Computed values

RPBE run on Ge3PbSi2 [Cm] finished: density of states within about 0.4 eV of the Fermi level = 0.084 states/eV per atom
SevenNet-0 (machine-learned potential) run on InP (indium phosphide) [P6_3mc], lattice parameters set to InAs values finished: lowest optical phonon at the zone centre (negative if imaginary) = 58.07 cm⁻¹
rVV10 run on SnO [Pmn21], -2% biaxial strain in the (010) plane finished: theoretical smallest direct gap = 1.917 eV; vs experimental value: unstrained SnO (P4/nmm): smallest direct gap = 2.27 eV
DFT (PBEsol) run on Co3Cu4Al5 [Cmm2], on the lattice of Ir3Cu4Al5 finished: density of states within about 0.4 eV of the Fermi level = 0.606 states/eV per atom, spin polarisation near the Fermi level = -21.82 %, largest spin moment on one atom = 1.405 μB
DFT (PBEsol) run on Rh [Fm-3m] finished: volume = 13.5 Å³/atom; vs experimental value: volume = 13.75 Å³/atom (diffraction)
r²SCAN+rVV10 run on HfO8TiW2 [Cmmm] finished: density of states within about 0.4 eV of the Fermi level = 0.378 states/eV per atom
DFT (PBEsol) run on Cd3S2Se [P3m1] finished: energy of formation = -0.59 eV/atom
DFT-LDA run on MoRuSi4 [Cmme], lattice parameters set to NbMoSi4 values finished: density of states within about 0.4 eV of the Fermi level = 0.224 states/eV per atom
WC run on S2Se2TaV, nanosheet, lattice parameters set to TaNbS2Se2 values (remark: doubtful) finished: density of states within about 0.2 eV of the Fermi level = 0.498 states/eV per atom
PBE0@PBE run on moschelite (mercurous iodide) [I4/mmm], P = 3 GPa finished: theoretical smallest direct gap = 2.904 eV
MACE-MPA-0 (machine-learned potential) run on As2In6PSb3 [Cm], (100) biaxial strain, ε = +0.5% finished: energy relative to the unstrained cell = 0.307 meV/atom, mean in-plane stress, positive in tension = 0.366 GPa
r2SCAN meta-GGA run on Pb2TiSnO6 [Pmm2] finished: density = 8.571 g/cm³, mean distance to the nearest neighbour = 2.063 Å, lattice constant a = 4.020 Å, lattice constant b = 5.671 Å, lattice constant c = 5.753 Å, mean distance from the Ti site to its 6 nearest neighbours = 1.992 Å
PET-OMat-S (machine-learned potential) run on AlGaPt [R-3m] finished: volume = 17.8 Å³/atom
DFT-LDA run on AgCuI2, nanosheet finished: theoretical band gap = 1.98 eV
DFT (PBE) run on CeCu2Ge2 [I4/mmm], (001) biaxial strain, ε = +2.25% finished: volume = 18.1 Å³/atom
PBE+D3(BJ) run on ReSTe [R3m] finished: density of states at the Fermi level = 0.915 states/eV per atom, mean Fermi velocity = 2.922 10⁵ m/s
PET-OMAD-S (machine-learned potential) run on S5TeZn6 [Cm], +2% uniaxial deformation along [100], cell otherwise fixed finished: energy relative to the unstrained cell = 2.939 meV/atom, uniaxial stress, positive in tension = 2.286 GPa
DFT (PBE) run on KPZn [P6_3/mmc] finished: lattice constant a = 4.094 Å, lattice constant c = 10.22 Å, density = 3.032 g/cm³, mean distance to the nearest neighbour = 2.736 Å, shortest distance from K to its first shell of neighbours = 3.481 Å, longest distance from K to its first shell of neighbours = 3.481 Å; vs experimental value: a = 4.09, c = 10.14 Å (diffraction)
PET-OMAD-S (machine-learned potential) run on AlBe2Hf2Sb [P-6m2], +1.6% biaxial (0001) strain at constant perpendicular cell length finished: energy relative to the unstrained cell = 6.448 meV/atom, mean in-plane stress, positive in tension = 3.821 GPa
RPBE run on GaIn7PSb7 [Cm] (remark: doubtful: it includes the strain energy of another functional's geometry) finished: energy of formation = -0.12 eV/atom
DFT (PBEsol) run on Ge3Si [C2/m], (100) biaxial strain, ε = -1.6% finished: longest distance from Ge to its first shell of neighbours = 2.447 Å, strain normal to the (100) plane = 0.680 %
GFN1-xTB (tight binding) run on PtS8SnZr2 [C2/m], (100) biaxial strain, ε = +1.2% (remark: doubtful: the gap is so narrow that the bands may be inverted) finished: mean electron mass = 0.53 m_e
DFT (PBEsol) run on YZnGaO4 [R3m], +1.6% biaxial strain in the (10-10) plane, other dimensions held finished: mean distance to the nearest neighbour = 2.003 Å, shortest distance from Zn to its first shell of neighbours = 1.988 Å, longest distance from Zn to its first shell of neighbours = 2.062 Å
DFT-LDA run on alpha-sodium disulfide finished: theoretical band gap = 0.54 eV